Calculated properties

* VTi3O8 (Cm, #8): SevenNet-0 (machine-learned potential) bulk modulus K 165 GPa
* Cd6SeS5 (P31m, #157): PET-OMAD-S (machine-learned potential) bulk modulus K 59 GPa
* MoW3Se3S3Te2 (Pm, #6): PET-OMat-S+D3(BJ) (machine-learned potential) bulk modulus K 53 GPa
* Sn3TiBa4O12 (Im-3m, #229): rigid-ion Morse (force field) bulk modulus K 156 GPa
* Ni3Co4Mn (P-4m2, #115): SevenNet-l3i5 (machine-learned potential) bulk modulus K 171 GPa
* SnGe3S6Se2 (R-3m, #166): DFT-LDA bulk modulus K 52 GPa
* Co2Fe5 (C2/m, #12): PET-OMat-S (machine-learned potential) bulk modulus K 154 GPa
* Ag8O3F (P-3m1): SevenNet-l3i5 (machine-learned potential) bulk modulus K 103 GPa
* MgCdHgZnS4 (P3): PET-MAD-S 1.6 (machine-learned potential) bulk modulus K 61 GPa
* Ga2HgTe4 (I-42m, #121): GGA-PBEsol bulk modulus K 33 GPa
* Ga4SbAs3 (P-43m, #215): DFT-LDA bulk modulus K 67 GPa
* SnTiMgO5 (Cmc21, #36): SevenNet-l3i5 (machine-learned potential) bulk modulus K 142 GPa
* AlGa2In2As4P (Cm, #8): GFN1-xTB (tight binding) bulk modulus K 65 GPa
* sperrylite (PtAs2): r2SCAN meta-GGA bulk modulus K 152 GPa [measured: bulk modulus = 224 GPa (cubic pyrite, powder, synchrotron X-ray diffraction in diamond anvil cell)]
* PdSeS (P213, #198): SevenNet-0 (machine-learned potential) bulk modulus K 80 GPa
* Al2AsP (Cm, #8): MACE-MPA-0+D3(BJ) (machine-learned potential) bulk modulus K 96 GPa
* MgCdZn3Se5 (Imm2): GGA-PBEsol bulk modulus K 59 GPa
* Ta2YLaO8 (C2, #5): MACE-MPA-0 (machine-learned potential) bulk modulus K 138 GPa
* Ga4PAs2Sb (Pmm2, #25): GFN1-xTB (tight binding) bulk modulus K 59 GPa
* NiPdGe2 (Pmn21): PET-OMat-S (machine-learned potential) bulk modulus K 122 GPa
* Al2In3As2Sb3 (Imm2, #44): PET-MAD-S 1.6 (machine-learned potential) bulk modulus K 52 GPa
* In3PAsSb (Imm2): GGA-PBE bulk modulus K 47 GPa
* In2Co4ZrHfSc2 (Amm2, #38): MACE-MPA-0 (machine-learned potential) bulk modulus K 101 GPa
* Zn3HgTe4 (P-43m): GGA-PBEsol bulk modulus K 47 GPa
* BiSbSeTe2 (R3m, #160): PET-OMat-S+D3(BJ) (machine-learned potential) bulk modulus K 44 GPa
* Sn2SiGeO8 (Pmmm, #47): r2SCAN meta-GGA bulk modulus K 235 GPa
* PdNiSi2 (P21/m): GGA-PBE bulk modulus K 159 GPa
* NaK3Se2 (P-4m2, #115): GGA-PBE bulk modulus K 18 GPa
* Hg2Cd2S3Se (Pmm2, #25): DFT-LDA bulk modulus K 62 GPa
* Cd3ZnO4 (P-43m, #215): SevenNet-l3i5 (machine-learned potential) bulk modulus K 107 GPa
* Sr4BaO5 (Immm, #71): MACE-MPA-0+D3(BJ) (machine-learned potential) bulk modulus K 87 GPa
* FeNi3B4 (Pm): PET-OMat-S (machine-learned potential) bulk modulus K 263 GPa